Computed values

We ran HSE on MgBeH4 (space group I-4) and found that its theoretical lowest direct bandgap is 6.94 eV and its mass density is 0.91 g/cm^3.
When Ag$_3$GeS$_3$ (space group #148) is calculated with GGA-PBE, the mass density is 4.31 g/cm^3, the formation energy with respect to competing phases is 63 meV atom⁻¹ and the E$_{coh}$ is 3.06 eV/atom.
We ran HSE on PtTe2 (space group P63/mmc) and found that its theoretical band gap E$_g$ is 0.44 eV. Experimentally, PtTe2 (1T monolayer, P-3m1) has a band gap of 0.51 eV (monolayer, film, scanning tunneling spectroscopy).
We ran r2SCAN+rVV10 on TlCo$_2$SbO$_6$ (space group #148) (treated as non-magnetic) and found that its formation energy is -1.30 eV/atom.